Calculated properties

crystal	space group	system	functional	remark	result	expt.
SrRuAgP (100)	P4/nmm, no. 129	4.0 Å thin film	LDA	-	theoretical band gap 0.0 eV	-
YTlSSe	P63mc	(11-20) surface, 6.0 Å film	r2SCAN+SOC	doubtful: it includes the strain energy of another functional's geometry	surface energy 0.7 J/m²	-
V<sub>3</sub>FeGaSe<sub>8</sub>	R3m, no. 160	-	HSE06	-	largest spin moment on one atom 3.167 μB	-
1T-NbS<sub>2</sub>	P-3m1, no. 164	-	r2SCAN+rVV10	-	lattice constant a 3.375 Å; lattice constant c 5.918 Å	NbS2 (P-3m1): a = 3.42, c = 5.938 Å (film, 293 K, synchrotron powder XRD)
monoclinic ZnP<sub>2</sub>	-	Cl-for-P substitution (site 3 of 4), 1/16 substitution	MACE-MPA-0 (machine-learned potential)	-	substitution energy 0.7 eV	-
LaNiSiN	P4/nmm, no. 129	neutral La-site vacancy, supercell size: 32 atoms	r²SCAN	-	density of states within about 0.4 eV of the Fermi level 0.424 states/eV per atom	-
Ba<sub>2</sub>AuCu	Pmc2<sub>1</sub>, no. 26	neutral Cu-site vacancy, supercell size: 32 atoms	PBEsol	-	density of states within about 0.4 eV of the Fermi level 0.692 states/eV per atom	-
CaRu<sub>2</sub>O<sub>6</sub> (11-20)	P-31m, no. 162	10.4 Å thin film	HSE06	-	theoretical band gap 0.5 eV	-
LaZnAl2Si	I4mm	Sr substituting for La, 1 in 9	r²SCAN	-	lattice constant a 4.265 Å; lattice constant c 10.70 Å; mean distance from the doped site to its 16 nearest neighbours 3.352 Å; change in volume per atom 0.305 %	-
LaPt<sub>4</sub>Pd	P6/mmm, no. 191	-	r²SCAN	-	elastic constant C33 334.3 GPa; elastic constant C44 71.46 GPa; Poisson's ratio (Hill average) 0.322; longitudinal speed of sound in a polycrystal 4.308 km/s; transverse speed of sound in a polycrystal 2.206 km/s; elastic Debye temperature 277.7 K	-
Pb<sub>2</sub>CdSnTe<sub>4</sub>	P2/m, no. 10	-	LDA	-	bulk modulus 51 GPa	-
WMo<sub>2</sub>O<sub>6</sub> (100)	P4<sub>2</sub>/mnm, no. 136	4.9 Å thin film	GAM	-	work function 4.8 eV	-
Zr3AlC	Cmcm	Na substituting for Zr (15-fold site), 1 in 18	PBEsol	-	density of states within about 0.4 eV of the Fermi level 0.683 states/eV per atom	-
Ti<sub>2</sub>NbWCo<sub>2</sub>	I4/mmm, no. 139	-	r²SCAN	-	theoretical band gap 0.0 eV	-
Nb<sub>12</sub>BiSb<sub>3</sub>	Fm-3, no. 202	-	PBEsol	-	formation energy -0.3 eV per atom	-
W<sub>2</sub>Mo (001)	Cmcm, no. 63	11.1 Å thin film	r²SCAN	-	work function 4.7 eV	-
V<sub>3</sub>O<sub>7</sub>	Pmmn, no. 59	N-for-O substitution (site 1 of 3), 1/28 substitution	PBEsol+DMFT	-	largest lasting moment of a d shell in the paramagnet 0.982 μB; largest instantaneous moment of a d shell 1.669 μB	-
Bi<sub>2</sub>Ge<sub>3</sub>O<sub>9</sub>	P6<sub>3</sub>/m, no. 176	Ga-for-Ge substitution, 1/6 substitution	r2SCANh	-	theoretical gap between filled and empty levels 0.000 eV	-
TiTaCo<sub>4</sub>Pt<sub>2</sub>	Pmm2, no. 25	neutral Pt-on-Ta antisite defect, 32-atom cell, chemical potentials of the pure elements	PET-OMat-S (machine-learned potential)	-	formation energy 1.9 eV	-
La<sub>3</sub>IrPt	C2/m, no. 12	Cu-for-Pt substitution, 1/6 substitution	r²SCAN	-	lattice constant a 15.03 Å; lattice constant b 4.345 Å; lattice constant c 9.897 Å; mean distance from the doped site to its 7 nearest neighbours 3.010 Å; change in volume per atom -0.208 %	-
Sc<sub>3</sub>Bi<sub>2</sub>Se	C2/m, no. 12	neutral Bi-site vacancy (site 2 of 3), supercell size: 36 atoms	PBEsol	-	density of states within about 0.4 eV of the Fermi level 0.504 states/eV per atom	-
AgAl<sub>5</sub> (10-10)	P-3m1, no. 164	9.9 Å thin film	EAM (force field)	-	surface energy 1.0 J/m²	-
2H-NbSe<sub>2</sub>	-	Ca-for-Nb substitution, 1/8 substitution	GFN1-xTB (tight binding)	doubtful: the cells may differ in a second way, such as a distortion that only some of them made, so their differences needn't come from the stated change	density of states within about 0.4 eV of the Fermi level 1.019 states/eV per atom	-
Zr<sub>8</sub>CN<sub>2</sub> (010)	C2/m, no. 12	11.5 Å thin film	PBEsol	-	density of states within about 0.2 eV of the Fermi level 0.882 states/eV per atom	-